[r2SCAN+rVV10] CdSiP2 (Pca21): cell volume per atom = 21 Å3/atom
[HSE06 hybrid DFT] Na3SnSb3Te7 (R3): computed E_gap = 1.0 eV
[PBEsol, Reuss's bound at 300 K] magnesium iridium zinc boride (Mg2Ir5ZnB2) (P4/mbm): PBEsol Reuss bulk modulus K_R at room temperature = 219 GPa
[r2SCAN meta-GGA] Mg6SbPN2 (I-42m) (remark: without LO-TO splitting): highest phonon wavenumber at q = 0 (without LO–TO splitting) = 509 cm-1
[HSE06 hybrid DFT] potassium zinc phosphide (KZn4P3) (R-3m): computed smallest direct band-gap energy E_g,dir = 1.42 eV
[HSE06 hybrid DFT] sodium copper telluride (NaCu3Te2) (C2/m): computed E_gap = 0.7 eV
[DFT (PBE)] Sr-Cd-Al compound SrCdAl (Imma), wavelength: 300, thickness: 10: lowest principal plasma energy = 4.58 eV, reflectivity at 300 nm = 58 %, localized surface plasmon resonance quality factor −ε_1/ε_2 at 300 nm = 0.73, color coordinate L* = 84, a* value = 0.00, b* value = 10
[HSE06 with spin-orbit coupling] rock-salt SnSe (Fm-3m): SOC-included electronic gap at the HSE06 level = 0.20 eV, signed inversion gap at the HSE06 level (positive if normal, negative if inverted) = -0.55 eV
[G0W0 with spin-orbit coupling] LiSeH (Cc): computed E_gap = 5.3 eV
[r2SCAN meta-GGA] Gd(OH)3 (P63/m): cell volume per atom = 9 Å3/atom; vs expt.: volume = 9.00 Å³/atom (diffraction)
[r2SCAN meta-GGA] Li-Mg-Pd-Au compound Li3MgPdAu3 (R-3m): cell volume per atom = 15 Å3/atom
[DFT (PBEsol)] Li2SbTe5 (P4/mmm), wavelength: 800, thickness: 10: a* value = -1, b* value = 5, CIELAB chroma C*_ab = 5, solar absorptance of a flat surface = 23 %, T_vis (daylight, 10 nm thick film) = 40 %, width of the photon-energy interval showing hyperbolic behaviour = 0.00 eV
[DFT (PBE)] Ti-Ta-W compound TiTa6W (R3m): net magnetization = 0.0 μB/atom
[r2SCAN+rVV10] gallium telluride (Ga2Te3) (Cc): formation energy per atom = -0.4 eV per atom; vs expt.: Ga2Te3 (α, F-43m): formation enthalpy = -239 kJ/mol
[r2SCAN+rVV10] lithium zinc gold bromide (LiZnAuBr4) (Pc): formation energy per atom = -0.9 eV per atom
[PET-OMAD, anharmonic (SCPH), static frequency at 300 K (on a structure that the potential relaxed and DFT didn't)] potassium fluoride (KF3) (R-3m), temperature: 300: static frequency of the lowest Γ-point optical phonon at room temperature from SCPH with a machine-learned potential = 62 cm-1